DFT-r2SCAN predicts that Ti2V2Ru (R-3m, No. 166) (remark: without LO-TO splitting) has a highest optical phonon frequency at Γ of 301 cm-1.

DFT-r2SCAN predicts that VRuCoSi3 (R3m, No. 160) (+2% biaxial strain in the (0001) plane, other dimensions held) has an average DOS within approximately ±0.2 eV of the Fermi level of 0.684 states/eV per atom, a strain-induced change in total energy of 14.57 meV/atom and an avg. in-plane stress (+ = tension) of 7.818 GPa.

DFT-PBEsol predicts that AlNb2C2 (Immm) has an atomic volume of 12.2 Å³ per atom.

DFT (LDA) gives Ba2Ag2SeTeBr2 (P4mm, No. 99) a theoretical band gap of 1.06 eV.

DFT-PBEsol predicts that Cs2AuH5 (I4mm, No. 107) has an elastic-constant Debye temperature TD of 127.6 K.

DFT-HSE06 predicts that SrMgS2O8 (P-3m1, No. 164) has an atomic volume of 13.3 Å³ per atom.

optB88-vdW predicts that Ge5Si (P2_1, No. 4) has a conduction-band effective mass of 0.11 m_e.

DFT-r2SCAN predicts that ordered AuGaSe1.5Te0.5 (C2, No. 5) has a conduction-band effective mass of 0.07 m_e.

AM05 gives ScCd2 (P6/mmm, No. 191) a product of resistivity and electron mean free path in the ab plane of 13.83 10⁻¹⁶ Ω m² and a ρ × λ parallel to the c axis of 6.818 10⁻¹⁶ Ω m².

WC predicts that Ti2NiGa (P4/mmm) (on the lattice of Sc2NiGa) has a magnetic moment of 0.25 Bohr magnetons per atom.

DFT-PBEsol gives PtCuAl2 (I4/mmm) a B0 of 170 GPa.

DFT-PBEsol predicts that Sr5TeS3Se (Cm) has a theoretical band gap of 1.68 eV.

HSE06+D3(BJ) predicts that ordered Hf0.5Ti0.5NbSe4 (C2/m, No. 12) has an atomic volume of 20.8 Å³ per atom.

DFT (LDA) predicts that 1T-vanadium disulfide (P-3m1, No. 164) (+1.2% uniaxial strain along [11-20]) (remark: doubtful) has an atomic volume of 15.6 Å³ per atom.

DFT-HSE06 gives ordered CGe0.5Si3.5 (R3m, No. 160) (remark: doubtful: it includes the strain energy of another functional's geometry) a ΔEf of 0.34 eV per atom.

AM05 predicts that GaAsSiO (P4/nmm) (on the lattice of CrAsSiO) (remark: doubtful) has an average DOS within approximately ±0.2 eV of the Fermi level of 0.467 states/eV per atom.

mBJ gives ordered CuIn0.5Ga0.5O2 (C2/m, No. 12) a theoretical band gap of 0.86 eV.

MACE-MPA-0 (machine-learned potential) predicts that Sr2Au2ZnSi5 (Amm2, No. 38) has a softest optical mode frequency at q = 0 (negative if unstable) of 60.70 cm-1.

DFT-PBEsol predicts that Mg3ZrIr4 (P4/mmm, No. 123) has a B0 of 173 GPa.

DFT-r2SCAN predicts that SbTe5 (P2/m, No. 10) (+1% biaxial strain in the (001) plane) has an average DOS within approximately ±0.2 eV of the Fermi level of 0.440 states/eV per atom, a strain-induced change in total energy of 0.736 meV/atom and an avg. in-plane stress (+ = tension) of 0.361 GPa.

DFT-r2SCAN predicts that MgCdSSe (P3m1) (+3% biaxial strain in the (0001) plane, other dimensions held) has a static εr of 8.5.

DFT-HSE06 gives Sc2SiS (R-3m, No. 166) an average DOS within approximately ±0.2 eV of the Fermi level of 0.192 states/eV per atom and a mean Fermi speed of 6.173 10⁵ m/s.

DFT-PBEsol predicts that CaPdCu2 (R3m, No. 160) has a C13 of 25.61 GPa, a C33 of 86.49 GPa, a C44 of 15.63 GPa, a VRH Poisson's ratio of 0.295, a polycrystalline longitudinal sound velocity of 4.002 km/s and a polycrystalline shear wave velocity of 2.156 km/s.

DFT-HSE06 gives HfTiAg4Al2 (P-6m2) (on the lattice of HfTiPd4Al2) an average DOS within approximately ±0.2 eV of the Fermi level of 0.389 states/eV per atom.

MACE-MPA-0 (machine-learned potential) gives Ti6PdSb (Pm-3) (remark: without LO-TO splitting) a highest optical phonon frequency at Γ of 281 cm-1.

DFT-r2SCAN gives Mg4Se3Te (R3m) a softest optical mode frequency at q = 0 (negative if unstable) of 35.95 cm-1.

r²SCAN+SOC predicts that cadmium selenide (Fm-3m, No. 225) has an atomic volume of 23.0 Å³ per atom. Measurements on CdSe (P63mc) find a volume of 28.05 Å³/atom (diffraction).

rVV10 gives CsMnAs (P4/nmm, No. 129) (remark: not the ground state) a softest optical mode frequency at q = 0 (negative if unstable) of 42.35 cm-1.

rVV10 predicts that Zr2PtS6 (P-3m1, No. 164) (+3% uniaxial strain along [1-100]) has a strain-induced change in total energy of 7.841 meV/atom and a σ_uniaxial (tensile > 0) of 3.854 GPa.

HSE12s predicts that YHfSb (I4/mmm, No. 139) has an average DOS within approximately ±0.4 eV of the Fermi level of 0.783 states/eV per atom.

DFT-r2SCAN gives ordered Ga0.2Al0.8As (I-4, No. 82) (remark: doubtful) a conduction-band effective mass of 0.32 m_e.

DFT-PBEsol gives NbTiGeSi3 (C2, No. 5) (on the lattice of HfTiGeSi3) an average DOS within approximately ±0.2 eV of the Fermi level of 0.286 states/eV per atom, a direction-averaged Drude plasma frequency of 4.071 eV and an orientationally averaged ρλ figure of merit of 21.11 10⁻¹⁶ Ω m².